DFT results

According to rev-vdW-DF2, the (10-10) face of scandium silver telluride (Sc6AgTe2) [P-62m] (20.2 Å film) (remark: doubtful: it includes the strain energy of another functional's geometry) has a γ_surf of 1.07 J/m^2.

At the DFT-r2SCAN level, S incorporated on the Se sublattice in magnesium cadmium selenide (MgCdSe2) [P-4m2] (1 in 16) shows a lattice parameter along the a axis of 4.267 angstrom, a lattice parameter c of 5.994 angstrom, a ⟨d⟩ from the doped site to its 4 NNs of 2.518 angstrom and a ΔV_atom/V_atom of -0.851 %.

According to r²SCAN+SOC, the (110) face of Cu-Zn-Bi compound CuZnBi [F-43m] (8.7 Å film) (remark: doubtful: it includes the strain energy of another functional's geometry) has a γ_surf of 0.42 J/m^2.

According to MACE-MPA-0 (machine-learned potential), the Mg-Sc-Pd compound MgSc2Pd3 [P4/mmm] has a mean atomic volume of 17.5 Å³ per atom.

According to DFT (LDA), the neutral Cd vacancy (site 3 of 3) in copper cadmium indium oxide (CuCd6InO8) [P-42m] (32-atom cell) has a D(E) averaged from about 0.4 eV below to about 0.4 eV above EF of 0.276 states/eV per atom, a degree of spin polarisation around EF of -51.88 %, a net spin magnetic moment per cell of 2.156 μ_B and a highest spin moment of any atom of 0.553 μ_B.

According to DFT-PBEsol, the Mo-Rh-Zn compound MoRh2Zn [P4/mmm] has a lowest zone-center optical phonon frequency (negative if imaginary) of 139.9 1/cm.

According to DFT-r2SCAN, the (001) face of Au-Ag-In compound Au3Ag2In [P2/m] (19.2 Å film) has an average nearest-neighbor distance ⟨dNN⟩ of 2.865 angstrom, an extent of the slab's atomic coordinates along the surface normal of 17.87 angstrom and a minimum distance between any two atoms of 2.838 angstrom.

According to r²SCAN+D4, Bi incorporated on the Se sublattice (site 3 of 4) in AuPSe4 [P-1] (1 in 24) (remark: doubtful: it includes the strain energy of another functional's geometry) has a substitution energy of 0.88 eV.

According to HISS, the (11-20) face of magnesium beryllium zinc telluride (MgBeZn2Te4) [P3m1] (10.6 Å film) has a conduction band minimum below the vacuum level of 2.86 eV.

In experiments on GeSe (Pnma), the electron affinity is 4.27 eV (ionisation energy less the band gap). According to TPSS, a 2D sheet of GeSe [R-3m] (4 layers) has a conduction band minimum below the vacuum level of 4.05 eV.

At the DFT-HSE06 level, the (101) surface of Ba4CuZn [P4/mmm] (11.5 Å film) shows a calculated band gap of 0.00 eV.

According to DFT-r2SCAN, the neutral S vacancy (site 2 of 2) in Y8SiSe3S4 [R-3m] (32-atom cell) has an average nearest-neighbor outward relaxation at the defect site of 0.016 angstrom and a largest atomic shift in the host crystal of 0.041 angstrom.